LDA gives Fe4NaS4 (space group Cmmm) an atomic volume of 16.1 Å³ per atom.
r2SCAN gives RuKO3 (space group R-3) a ρ_calc of 4.30 g/cm³ and a cohesive energy (E_coh) of 4.48 eV/atom.
DD-r2SCANH with spin-orbit coupling gives orthorhombic GaLiS2 an E_g^dir − E_g (DD-r2SCANH) of 0.00 eV.
HSE06 gives Al4BiSe5 (space group P1) a calculated direct band gap of 1.75 eV.
r2SCAN gives rhombohedral BiBaO3 a ρ_calc of 7.90 g/cm³ and a cohesive energy (E_coh) of 4.56 eV/atom. Measurements on BiBaO3 (orthorhombic) find a density of 7.88 g/cm³.
DD-RSH-CAM with spin-orbit coupling predicts that BiPbNaCl6 (space group P-6) has a calculated energy band gap of 3.70 eV.
r2SCAN+U predicts that CrFeCu2O4 (space group P2/m) has a ferromagnetic stabilization energy at fixed geometry of -19.9 meV per magnetic atom, a change in E_AFM − E_FM per 1% volume expansion of 1.46 meV per magnetic atom, a relative volume difference between parallel and antiparallel spin alignments (parallel minus antiparallel) of 0.33 %, a ratio of local moment magnitudes in the ferromagnetic state to those in the antiferromagnetic state of 1.00, a −Δ(E_FM − E_AFM)/(E_FM − E_AFM) for a 1% volume increase of 7.3 % and an energy difference E_FM − E_AFM at the same geometry of 20 meV per magnetic atom.
r2SCAN predicts that BiSnNi3S2 (space group R-3m) has an enthalpy of formation of -0.32 eV/atom.
r2SCAN gives RhSrSi (space group P4/nmm) (no spin) a ρ_calc of 4.89 g/cm³, a cohesive energy (E_coh) of 4.81 eV/atom and a N(E_F) of 0.43 per eV per atom.
r2SCAN+rVV10 predicts that U2Ca3O9 (space group C2/c) has a net magnetic moment μ of 0.00 μB per atom.
r2SCAN gives norsethite BaMgC2O6 (space group R-3c) a rigidity modulus of 29 GPa and a Young's modulus (Y) of 76 GPa.
r2SCAN gives Al2Ti4Zr3 (space group P63/mmc) an atomic volume of 19.0 Å³ per atom.
r2SCAN predicts that Li3SCl (space group R3c) has a net magnetic moment μ of 0.00 μB per atom.
r2SCAN gives LiVS2 (space group P-3m1) a calculated energy band gap of 0.00 eV.
PBE gives In5Ru4Np3 (space group P4/mmm) a ρ_calc of 11.35 g/cm³, an energy above the convex hull of competing phases of 101 meV atom⁻¹, a cohesive energy (E_coh) of 4.51 eV/atom and a N(E_F) of 1.07 per eV per atom.
r2SCAN predicts that AlYSi (space group Cmcm) has a ρ_calc of 4.07 g/cm³, an energy above the convex hull of competing phases of -10 meV atom⁻¹, a cohesive energy (E_coh) of 4.79 eV/atom and a N(E_F) of 0.28 per eV per atom.
PBE predicts that BeBON (space group P3m1) has a net magnetic moment μ of 0.00 μB per atom.
r2SCAN predicts that Cu2YLiAs2 (space group P-3m1) has a net magnetic moment μ of 0.00 μB per atom.
r2SCAN predicts that CuCs2F6 (space group I4/mmm) has a calculated direct band gap of 0.44 eV.
r2SCAN+rVV10 predicts that CoMoCl5 (space group P-1) has an enthalpy of formation of -1.15 eV/atom.
r2SCAN predicts that BaZrB2O6 (space group R-3m) has an enthalpy of formation of -3.17 eV/atom.
r2SCAN gives BiEu3N (space group Pm-3m) an enthalpy of formation of -1.15 eV/atom.
PBE predicts that W3Ta4C4 (space group I4/mmm) has an enthalpy of formation of -0.42 eV/atom.
r2SCAN+U gives LiFe3Cr2O8 (space group Imm2) an enthalpy of formation of -2.01 eV/atom.
r2SCAN+rVV10 predicts that BiEuGeO6 (space group P312) has a highest magnetic moment on any atom of 5.97 Bohr magnetons, a magnetic polarization J of 0.59 T and an energy of the lowest non-ferromagnetic order relative to the ferromagnetic state of 1 meV per magnetic atom.
r2SCAN+rVV10 predicts that PdCs2Br4 (space group P4/mmm) has a calculated energy band gap of 1.64 eV.
r2SCAN+U+rVV10 predicts that TiICl2 (space group Cmcm) has a net magnetic moment μ of 0.00 μB per atom.
r2SCAN gives NbNa2KO4 (space group I-42m) an enthalpy of formation of -2.40 eV/atom.
r2SCAN+rVV10 predicts that SnSr2 (space group Fm-3m) has a net magnetic moment μ of 0.00 μB per atom.
r2SCAN gives Mg2CeSi2 (space group P4/mmm) an atomic volume of 21.0 Å³ per atom. Measurements on Mg2CeSi2 (P4/mmm) find a volume of 20.83 Å³/atom (diffraction).
r2SCANh predicts that PdK2F6 (space group P-3m1) has an atomic volume of 14.4 Å³ per atom. In experiments on it, the volume is 14.68 Å³/atom (diffraction).
r2SCAN gives Sr2H3I (space group P-3m1) an atomic volume of 19.9 Å³ per atom.